Computed values

crystal; space group; system; theory; remark; calculated direct gap Eg,dir [eV]; measured
monoclinic RbCsAu6S4; Cm, monoclinic; -; HSE06@PBE; -; 2.438; -
monoclinic CDP; P2_1/m, monoclinic; shear strain of +1.12% between the [001] and [010] directions; DFT-LDA; -; 5.273; -
monoclinic Ga4SiO8; C2/m, monoclinic; external pressure of 1.5 GPa; r²SCAN; -; 3.395; -
monoclinic InGa3Al2N6; Cm, monoclinic; (001)-plane biaxial strain: -0.75%; HSE06@PBE; -; 2.819; -
rhombohedral LN; R3c, rhombohedral; uniaxial strain ∥ [1-100]: -3%, transverse dimensions constant; HSE06@PBE; -; 5.554; unstrained LiNbO3 (R3c): smallest direct gap 3.8 eV (single crystal, optical absorption)
LiGaO2; P4/mmm; -0.8% uniaxial strain along [001]; HSE06@PBE; -; 3.388; unstrained LiGaO2 (Pna21): band gap 5.6 eV (powder, optical band gap)
trigonal ordered In0.375Al0.625N; P3m1, trigonal; shear strain of +2.25% between the [1-100] and [0001] directions; GGA-PBEsol; -; 0.385; -
AgAuF4; I4/mcm; -2% biaxial strain in the (001) plane; vdW-DF-cx; -; 0.647; -
monoclinic Sn3CdO4; Cm, monoclinic; -; r2SCAN0; -; 2.389; -
SnGe3HfSiN8; Pm; +0.75% uniaxial strain along [100]; PBE0@PBE; -; 3.482; -
α-Si3N4; P31c; -1% biaxial strain in the (0001) plane; GGA-PBEsol; -; 4.772; unstrained Si3N4 (P31c): optical gap 5.6 eV (powder, diffuse reflectance edge)
tetragonal PbSi4C5; I-4m2, tetragonal; -; PBE0; -; 2.393; -
w-boron arsenide; -; -; PBE0; -; 3.757; BAs (F-43m): smallest direct gap 4.12 eV (298 K, ellipsometry)
orthorhombic KBiSn2O6; Amm2, orthorhombic; external pressure of 8 GPa; GGA-PBEsol; -; 2.874; -
orthorhombic SrAg2ZrSe4; Cmm2, orthorhombic; -; HSE; -; 1.949; -
orthorhombic InGaAl2Sb4; Pmm2, orthorhombic; -; GW (G0W0 from PBE); -; 1.117; -
nitratine (sodium nitrate); -; +2.4% (0001) biaxial strain, out-of-plane dimension fixed; PBE+D3; -; 3.260; -
monoclinic BaSnS2; P2_1/c, monoclinic; [010] axis strained uniaxially by +2%; r2SCAN+rVV10; -; 1.993; unstrained BaSnS2 (monoclinic, P21/c): band gap 2.4 eV
trigonal Cd2ZnS3; P3m1, trigonal; in the unit cell of Cd2ZnSe3; HSE06@PBE; -; 1.688; -
monoclinic ScInGa2O6; Cm, monoclinic; -; DFT-LDA; -; 1.755; -
monoclinic SnPtS4; P2/m, monoclinic; (100)-plane biaxial strain: -0.5%; PBE0@PBE; -; 2.392; -
antifluorite potassium hexabromoplatinate; -; +3% (001) biaxial strain, out-of-plane dimension fixed; DFT-LDA; -; 0.859; -
In3Al4P3As4; R3m; -0.8% uniaxial strain along [0001]; r²SCAN; -; 1.464; -
monoclinic Mo4S4Se3Te; Pm, monoclinic; -; GFN1-xTB (tight binding); doubtful: it relaxed to a cell whose proportions differ from the given one's by over 8%; 1.194; -